DFT results

Compound  Space group  System  Functional  Remark  Result  experiment
Tl4O4ClFI2  Fmm2  -  r2SCAN+rVV10  -  formation energy -0.9 eV per atom  -
cubic GeTe  Fm-3m  -  AFQMC  -  cohesive energy 3.110 eV per atom  GeTe (R3m): cohesive energy = 589 kJ/mol (heats of formation)
Cs2ZrCl6 (cesium zirconium chloride)  P-3m1  uniaxial strain ε = +1% along [1-100]  PET-OMAD-S (machine-learned potential)  without LO-TO splitting  top zone-centre optical mode 313 cm⁻¹  -
InAlN2  P3m1  +1.6% uniaxial strain along [1-100], other dimensions held  HSE06  -  computed electronic band gap 2.0 eV  Al0.5In0.5N (alloy, wurtzite, P63mc): optical gap = 2.56 eV (film, sputtered on sapphire, degenerate n-type 10^20-10^21 cm-3, Burstein-Moss shifted)
ZrSnSe3Te  P3m1  -  rVV10  -  bulk modulus B 31 GPa  -
CsLaTe2  R3m  +2.4% uniaxial strain along [11-20], other dimensions held  r²SCAN  -  computed electronic band gap 2.1 eV  -
Ga4AlN2As3  R3m  -  PBEsol  -  elastic-constant Debye temperature TD 364.4 K  -
FeRhSi2 (iron rhodium silicide)  P4/mmm  -  PBEsol+DMFT  -  largest persistent d-electron local moment in the paramagnet 0.789 μ_B; largest equal-time local magnetic moment of any d shell 1.761 μ_B; mass enhancement factor 2.038  -
LiHg2TlSe4 (lithium mercury thallium selenide)  I-42m  -  PET-MAD-S 1.6 (machine-learned potential)  -  elastic modulus C44 19.55 GPa; ω_max(Γ) of the simulation cell 326.8 cm⁻¹; Poisson's ratio (Voigt–Reuss–Hill average) 0.347; longitudinal sound speed in the polycrystalline material 2.823 km/s; aggregate shear-wave velocity VS 1.367 km/s; elastic-constant Debye temperature TD 149.6 K  -
Sn3Ge8Si  P3m1  [11-20]–[0001] shear strain: +2.25%  r²SCAN  -  lowest optical phonon frequency at Γ (imaginary shown as negative) 34.83 cm⁻¹  -
FeGe (iron germanide)  Pm-3m  -  PBEsol  -  atomic volume 12 Å³/atom  FeGe (P213): volume = 12.89 Å³/atom (diffraction)
SrHg2Ge2 (strontium mercury germanide)  I4/mmm  -  PET-OMAD-S (machine-learned potential)  without LO-TO splitting  top zone-centre optical mode 138 cm⁻¹  -